At the PBE level, cubic gallium antimonide (under uniaxial strain of +1.6% in the [001] direction, other dimensions fixed) (remark: without LO-TO splitting) shows a highest zone-center phonon of 214 cm⁻¹. Experimentally, GaSb (F-43m) has a highest zone-centre phonon of 226 cm⁻¹ (by Raman scattering, on a bulk sample).
At the rSCAN level, AlScN2 (P4/mmm, No. 123) (ε_[100] = +2%, uniaxial) (remark: without LO-TO splitting) shows a highest zone-center phonon of 664 cm⁻¹.
According to rev-vdW-DF2, hexabromodisilane (C2/m, No. 12) (remark: without LO-TO splitting) has a highest zone-center phonon of 533 cm⁻¹.
According to PET-MAD-S 1.6 (machine-learned potential), MgNa2F4 (I4/mmm, No. 139) (remark: without LO-TO splitting) has a highest zone-center phonon of 598 cm⁻¹.
According to r2SCAN, MoW2Si6 (C222, No. 21) (+2.4% biaxial strain parallel to (100)) (remark: without LO-TO splitting) has a highest zone-center phonon of 402 cm⁻¹.
At the MACE-MPA-0 (machine-learned potential) level, BiRuO3 (R3c) (remark: without LO-TO splitting) shows a highest zone-center phonon of 466 cm⁻¹.
At the GFN1-xTB (tight binding) level, Al2Ga3NAs4 (R3m, No. 160) (remark: without LO-TO splitting) shows a highest zone-center phonon of 430 cm⁻¹.
According to PET-OMat-S (machine-learned potential), Bi2Na (Fd-3m, No. 227) (remark: without LO-TO splitting) has a highest zone-center phonon of 82 cm⁻¹.
According to r2SCAN, silver(II) oxide (P42/mmc, No. 131) (+1.6% biaxial (001) strain at constant perpendicular cell length) (remark: without LO-TO splitting) has a highest zone-center phonon of 445 cm⁻¹.
According to PBE, orthorhombic barium titanate (ε_[010] = +2%, uniaxial) (remark: without LO-TO splitting) has a highest zone-center phonon of 565 cm⁻¹. As measured, unstrained BaTiO3 (Amm2) has a highest zone-centre phonon of 532 cm⁻¹ (Raman scattering).
At the MACE-MPA-0 (machine-learned potential) level, Sn2PbBaO6 (Pm, No. 6) (remark: without LO-TO splitting) shows a highest zone-center phonon of 682 cm⁻¹.
At the SevenNet-l3i5 (machine-learned potential) level, WVCN (P3m1, No. 156) (remark: without LO-TO splitting) shows a highest zone-center phonon of 748 cm⁻¹.
At the PBE level, HgCuLiI4 (P222, No. 16) (remark: without LO-TO splitting) shows a highest zone-center phonon of 280 cm⁻¹.
According to RPBE+D3, InB3Sb4 (P-43m, No. 215) (remark: without LO-TO splitting) has a highest zone-center phonon of 507 cm⁻¹.
According to PBE+D3(BJ), WMoS3Se (P3m1) (remark: without LO-TO splitting) has a highest zone-center phonon of 461 cm⁻¹.
At the PBE level, CdLi (Fd-3m, No. 227) (lattice parameters set to LiAl values) (remark: without LO-TO splitting) shows a highest zone-center phonon of 388 cm⁻¹.